## aluminum vanadate (space group F-43m, No. 216), P = 3 GPa
HSE12s results
calculated minimum direct energy gap: 5.644 eV

## D022 InPd3
r²SCAN results
remark: without LO-TO splitting
top zone-centre optical mode: 199 1/cm

## Br3FrMn (space group P63/mmc, No. 194)
MGGAC results
remark: not the ground state
maximum atom-resolved spin moment: 4.578 μ_B

## Ga3AlP2As2 (space group R3m)
r²SCAN results
remark: without LO-TO splitting
top zone-centre optical mode: 441 1/cm

## GeMoO8Sc2 (space group I-4, No. 82)
PBEsol results
ΔEf: -2.63 eV atom⁻¹

## ReAlPb (space group P4/nmm)
PBEsol results
crystallographic density Dx: 12.38 g/cm³
average nearest-neighbor distance: 2.720 Å
length of lattice vector a: 3.237 Å
lattice parameter c: 10.76 Å
average nearest-neighbor distance at the 10-coordinate Pb site: 3.174 Å

## Y2Zn2Zr3 (space group R3m, No. 160)
MS0 results
calculated energy band gap: 0.00 eV

## SrNi2As2 (space group I4/mmm), +3% biaxial strain in the (100) plane
PBEsol results
lattice parameter c: 10.44 Å
crystallographic density Dx: 6.575 g/cm³
average nearest-neighbor distance: 2.524 Å
shortest Sr nearest-neighbour distance: 3.279 Å
longest Sr–neighbour distance in the first coordination sphere: 4.234 Å
ε⊥ (normal to the (100) plane): -1.377 %
lab value: unstrained SrNi2As2 (ThCr2Si2-type collapsed tetragonal, I4/mmm): a = 4.148, c = 10.231 Å (single crystal, 300 K, single-crystal XRD)

## V4Se4Br3Cl (space group Cm)
r2SCAN+D3(BJ) results
ΔEf: -1.20 eV atom⁻¹

## GeSi3 (space group P-6m2, No. 187)
PET-OMAD-S (machine-learned potential) results
VRH shear modulus G: 47.68 GPa
E_VRH: 119.9 GPa
elastic stiffness constant C11: 149.2 GPa
elastic stiffness constant C12: 55.07 GPa
elastic stiffness constant C13: 38.28 GPa
elastic stiffness constant C33: 180.6 GPa

## LaPSc (space group I4/mmm, No. 139)
PET-OMAD-S (machine-learned potential) results
ΔEf: -1.06 eV atom⁻¹

## AsNi5Si (space group P4/mmm, No. 123), -0.5% uniaxial strain parallel to [001]
PBEsol results
lowest q = 0 optical phonon frequency ν_opt (minus sign if imaginary): 149.2 1/cm

## CGe2Si (space group Pmm2, No. 25)
HSE06 results
calculated energy band gap: 0.00 eV

## white tin (tin), -3.6% uniaxial strain parallel to [100]
TM results
DOS within ~0.2 eV of EF: 0.448 states/eV per atom
average band velocity magnitude at EF: 13.25 10⁵ m/s
uniaxial stress (tension positive): -0.686 GPa

## MgLa3O (space group Pm-3m)
PBEsol results
longitudinal sound velocity vl (polycrystalline): 4.262 km/s
transverse elastic wave velocity in the polycrystal: 2.413 km/s
Debye temperature derived from elastic moduli: 270.8 K

## AlNb2Sb3 (space group P-4m2, No. 115)
MACE-MPA-0 (machine-learned potential) results
B0: 147 GPa

## K2SnSe3 (space group P-1), -1.5% biaxial strain in the (001) plane
r²SCAN results
average volume per atom: 33.3 A^3/atom

## GaInSSe (space group Pm, No. 6)
r²SCAN results
crystallographic density Dx: 4.092 g/cm³
average nearest-neighbor distance: 2.434 Å
length of lattice vector a: 6.916 Å
b-axis lattice constant: 3.786 Å
lattice parameter c: 9.748 Å
lattice parameter β (conventional cell): 110.0 deg

## BaAg2Al (space group R-3m), on the lattice of BaCu2Al
r²SCAN results
calculated energy band gap: 0.00 eV

## Ge2HfO8Pb (space group Cmmm, No. 65)
r²SCAN results
average volume per atom: 11.3 A^3/atom

## Ni2TaTi3 (space group Fmm2, No. 42)
EAM (force field) results
average volume per atom: 15.3 A^3/atom

## CuAgBi2O4 (space group C2/m)
SevenNet-l3i5 (machine-learned potential) results
B0: 55 GPa

## KGdTe2 (space group R-3m), +1.6% uniaxial strain along [0001], other dimensions held
PET-OMat-S (machine-learned potential) results
lowest q = 0 optical phonon frequency ν_opt (minus sign if imaginary): 81.47 1/cm

## Al2AsO8Sb (space group Cmmm, No. 65)
r²SCAN results
hole conductivity effective mass (directional harmonic mean): 1.336 mₑ